DFT results

[r²SCAN+D4] GaTeCl (P3m1): atomic volume = 30.9 Å^3/atom; vs observed: GaTeCl (Pnnm): volume 28.80 Å³/atom (diffraction)
[DFT (r2SCAN)] tetragonal BaMnSn (P4/nmm): crystallographic density Dx = 5.51 g/cm³, E_hull (compound itself excluded from the hull) = 27 meV atom⁻¹, E_coh = 3.38 eV atom⁻¹, DOS at EF = 0.08 per eV per atom
[DFT (r2SCAN)] CaPd2Si2 (I4/mmm): net spin moment = 0.00 μ_B/atom
[DFT (r2SCAN)] orthorhombic Gd6Ni2Sn (Immm): crystallographic density Dx = 8.28 g/cm³, E_hull (compound itself excluded from the hull) = 67 meV atom⁻¹, E_coh = 4.42 eV atom⁻¹, DOS at EF = 0.84 per eV per atom